Computed values

Within PBEsol, ordered Cd0.5Zn0.5O (space group No. 160) (remark: without LO-TO splitting) is found to have a highest zone-center phonon frequency of 556 cm-1.
Within PBEsol, gamma-CuTi-type TiAg (remark: doubtful) is found to have a mean Fermi velocity of 3.611 10⁵ m/s.
Within r²SCAN, Ni4GeSi (space group C2/m) (at 6 GPa) is found to have a density of states within about 0.2 eV of the Fermi level of 0.342 states/eV per atom.
Within HSE06@PBE, Cs4NaLiSb2Cl12 (space group No. 139) (-2% uniaxial strain along [001]) is found to have a calculated smallest direct gap of 1.826 eV.
When unstrained InGaO3 (P63/mmc) is measured, the volume is 11.42 Å³/atom (diffraction). Within PET-MAD-S 1.6 (machine-learned potential), InGaO3 (space group No. 8) (-0.8% biaxial strain in the (010) plane) is found to have a volume of 12.0 Å³/atom.
YGaInN3 (space group No. 156) was studied in PBEsol, where its static dielectric constant equals 87.9.
RbV2O5 (space group No. 59) was studied in r²SCAN (remark: doubtful), where its mean electron effective mass equals 6.45 m_e.
Within PBE, TaTiSi4 (space group No. 38) is found to have a density of 6.427 g/cm³, a mean distance to the nearest neighbour of 2.519 Å, a lattice constant a of 3.591 Å, a lattice constant b of 3.556 Å, a lattice constant c of 13.81 Å and a mean distance from the Ta site to its 10 nearest neighbours of 2.722 Å.
Experiment gives TiCu (P4/nmm) a formation enthalpy of -22.2 kJ/mol (powder, calorimetry). Within vdW-DF-cx, γ-TiCu is found to have a formation energy of -0.14 eV/atom.
Within PBE, SrMg (space group No. 221) (at 4 GPa) is found to have a volume of 31.4 Å³/atom.
Within PET-OMat-S (machine-learned potential), tungsten (space group No. 139) is found to have a highest zone-centre vibration of the computed cell of 227.0 cm⁻¹.
Within PBEsol, olivine lithium iron phosphate (+1% biaxial strain in the (001) plane, other dimensions held) is found to have a mean distance to the nearest neighbour of 1.701 Å, a shortest distance from Li to its first shell of neighbours of 2.095 Å and a longest distance from Li to its first shell of neighbours of 2.228 Å.